DFT results

* Hf$_{3}$PtS$_{8}$ (P2/m, No. 10), ultrathin sheet, 2-layer: LDA ionization potential 6.39 eV
* WMoS4 (Cm), sheet, 1 layer: MVS ionization potential 6.15 eV
* SrSnF$_{6}$(001) surface (Fm-3m, No. 225), slab thickness = 4.4 Å: SCAN+rVV10 ionization potential 9.10 eV
* AgCl(110) surface (P4$_{2}$/mnm, No. 136), slab thickness = 7.5 Å: HSE06 (remark: doubtful: the cells may differ in a second way, such as a distortion that only some of them made, so their differences needn't come from the stated change) ionization potential 7.21 eV [lab value: AgCl (Fm-3m): ionisation energy = 6 eV (photoemission threshold)]
* InAsS$_{3}$, neutral missing sulfur atom (v$_\text{S}$) (next to 1 As and 2 In) in a sheet, 20 atoms per supercell: PBEsol+D3(BJ) (remark: doubtful) ionization potential 5.51 eV
* Cu$_{2}$SnS$_{3}$(010) surface (Fdd2, No. 43), slab thickness = 5.7 Å: r²SCAN ionization potential 5.05 eV [lab value: Cu2SnS3 (Cc): ionisation energy = 5.18 eV (powder, photoemission yield spectroscopy)]
* Zn$_{5}$S$_{2}$SeTe$_{2}$(010) surface (Cm, No. 8), slab thickness = 6.0 Å: r²SCAN ionization potential 5.83 eV
* Cu2ZrSSeTe (C2/m), (001) surface, 21.1 Å film: r²SCAN ionization potential 4.34 eV
* Mg$_{2}$Cd$_{3}$S$_{2}$Se$_{3}$(010) surface (Cm, No. 8), slab thickness = 4.2 Å: HISS ionization potential 7.05 eV
* BiSeBr, neutral missing bromine atom (v$_\text{Br}$) in a sheet, 36 atoms per supercell: HSE06 (remark: doubtful) ionization potential 5.35 eV
* Ga8Te3Se5 (Cm), sheet, 1 layer: r²SCAN-L (remark: doubtful) ionization potential 5.66 eV
* SnWMoS$_{6}$, ultrathin sheet: LAK ionization potential 6.03 eV